DFT results

EAM (force field) run on AlCu3 (space group P63/mmc), (10-10) biaxial strain, ε = -1.5% finished: strain-induced change in total energy = 5.079 meV per atom, average in-plane stress (tensile positive) = -4.709 GPa
r²SCAN+D3(BJ) run on In6TeSe2S3 (space group P3m1), uniaxial [11-20] strain of -3% finished: calculated bandgap energy = 0.2 eV
MACE-MPA-0 (machine-learned potential) run on NpNi2Ge2 (space group I4/mmm) (remark: not the ground state) finished: atomic volume = 16 Å^3/atom
PBEsol run on Pd4Co (space group I4/m), FM finished: density of states within about 0.4 eV of the Fermi energy = 1.334 states/eV per atom, spin polarization ratio near the Fermi energy = -45.61 %, maximum site-projected spin moment = 2.121 μB
HSE06 run on Na3Ca3Sb2Bi (space group P-62m) finished: electron band mass = 0.13 mₑ
HSE06 run on MnNa2TeO6 (space group R3), FM finished: net magnetization = 0.3 μ_B/atom
r2SCAN run on VNa3Te4 (space group P-43m), fixed Ag3VTe4 cell finished: calculated bandgap energy = 0.8 eV
r²SCAN-L run on ordered HgSnTe0.5S0.5Se (space group Cm) (remark: doubtful: it includes the strain energy of another functional's geometry) finished: E_form = -0.2 eV atom⁻¹
PBEsol run on BiLi2TlCl6 (space group R-3) finished: atomic volume = 28 Å^3/atom
PBEsol run on Mg4Bi2N (space group I4/mmm) (remark: without LO-TO splitting) finished: maximum zone-center phonon frequency (no LO-TO splitting) = 472 cm⁻¹
EAM (force field) run on Pd3NiFe12 (space group Pm-3m) finished: polycrystalline longitudinal sound velocity = 5.479 km/s, speed of sound (shear waves, polycrystal) = 2.759 km/s, elastic-constant Debye temperature T_D = 400.4 K
PET-OMat-S (machine-learned potential) run on CoRu4V5 (space group P4/mmm) finished: modulus of rigidity (Hill average) = 70.04 GPa, Young's modulus (Voigt–Reuss–Hill average) = 189.5 GPa, c11 = 290.1 GPa, c12 = 184.9 GPa, c13 = 184.3 GPa, c33 = 247.9 GPa
r²SCAN+D3(BJ) run on ordered ZrI2.5Cl0.5 (space group Amm2) finished: modulus of rigidity (Hill average) = 7.42 GPa, Young's modulus (Voigt–Reuss–Hill average) = 18.32 GPa, polycrystalline Poisson's ratio ν (Hill average) = 0.235
PBEsol run on InNbZrC (space group P-3m1) finished: E_form = -0.6 eV atom⁻¹
HLE17 run on B3 beryllium telluride, (111) biaxial strain, ε = +0.8% finished: calculated direct band gap = 4.312 eV; vs measured: unstrained BeTe (zinc blende, F-43m): smallest direct gap = 4.1 eV (300 K, optical reflection)
r2SCAN run on MgSc2CSn (space group P4/mmm) finished: E_form = -0.7 eV atom⁻¹
HISS run on TaNbNi2Si2 (space group Pmn21), at 8 GPa finished: density of states within about 0.4 eV of the Fermi energy = 0.350 states/eV per atom
PBEsol run on Tl3AlNi6Y2 (space group C2/m), (100) biaxial strain, ε = +1% finished: density of states within about 0.4 eV of the Fermi energy = 0.860 states/eV per atom, strain-induced change in total energy = 1.199 meV per atom, average in-plane stress (tensile positive) = 1.158 GPa
HSE06 run on WC-type ruthenium monoboride, under 4.5 GPa finished: density of states within about 0.2 eV of the Fermi energy = 0.185 states/eV per atom, ⟨v_F⟩ = 9.647 10⁵ m/s
LDA run on VHf3S4Te4 (space group P3m1), +1.2% shear strain between [11-20] and [0001] finished: density of states within about 0.4 eV of the Fermi energy = 0.424 states/eV per atom, spin polarization ratio near the Fermi energy = 29.91 %, maximum site-projected spin moment = 1.383 μB
HSE06 run on LaSb (lanthanum antimonide) (space group P4/mmm) finished: atomic volume = 30 Å^3/atom; vs measured: LaSb (Fm-3m): volume = 34.35 Å³/atom (diffraction)
HSEsol+SOC run on Ga2Au3PdCa2 (space group P3m1) finished: calculated bandgap energy = 0.0 eV
LDA run on TaCaNO2 (space group P4/mmm) finished: calculated direct band gap = 0.259 eV; vs measured: TaCaNO2 (perovskite, Pnma): optical gap = 2.4 eV (powder, 298 K, diffuse reflectance onset)
PBEsol run on BiIn2LiSe2 (space group I-4m2) finished: E_form = -0.5 eV atom⁻¹